At the r²SCAN level, a neutral titanium monovacancy (site 1 of 5) in Ti$_{5}$Pt$_{4}$NiGe$_{5}$ (Cm) (cell size N$_{atoms}$ = 45) (remark: doubtful) shows a theoretical largest gap near E$_{F}$ of 0.498 eV.

When CdAs2 (I4122) is measured, the band gap is 1.0 eV (approximate value, crystalline). According to DD-RSH-CAM, CdAs2 (I4122) has a theoretical largest gap near E$_{F}$ of 0.921 eV and a theoretical energy separation between the highest filled and lowest empty states of 0.921 eV.

At the DD-PBE0 level, a neutral Hg-on-Zn antisite (site 1 of 4) in MgHgZn4S6 (P3m1) (36-atom cell) shows a theoretical largest gap near E$_{F}$ of 2.061 eV and a theoretical energy separation between the highest filled and lowest empty states of 2.061 eV.

According to HISS, ordered Si$_{0.5}$Ge$_{0.3}$Sn$_{0.2}$ (Imm2) has a theoretical largest gap near E$_{F}$ of 0.768 eV and a theoretical energy separation between the highest filled and lowest empty states of 0.768 eV.

Experiment gives undoped Na2Ga2GeS6 (Fdd2) a band gap of 3.1 eV. According to PBEsol+D3(BJ), a lead substitutional on germanium in Na$_{2}$Ga$_{2}$GeS$_{6}$ (Fdd2) (sublattice concentration 1/4) has a theoretical largest gap near E$_{F}$ of 1.819 eV and a theoretical energy separation between the highest filled and lowest empty states of 1.819 eV.

According to HSE, TiTa$_{3}$O$_{6}$ (R$\bar{3}$) has a theoretical largest gap near E$_{F}$ of 1.266 eV and a theoretical energy separation between the highest filled and lowest empty states of 1.266 eV.

According to HSE12, a tantalum substitutional on hafnium in Zn$_{2}$HfO$_{4}$ (Pbam) (sublattice concentration 1/4) has a theoretical largest gap near E$_{F}$ of 3.185 eV, a theoretical energy separation between the highest filled and lowest empty states of 1.310 eV, a total spin moment m$_{s}$ of the cell of 1 μB and a maximum local spin moment of 0.740 μB.

At the vdW-DF-cx level, TiSiC$_{2}$ (P$\bar{4}$m2) shows a theoretical largest gap near E$_{F}$ of 0.214 eV and a theoretical energy separation between the highest filled and lowest empty states of 0.214 eV.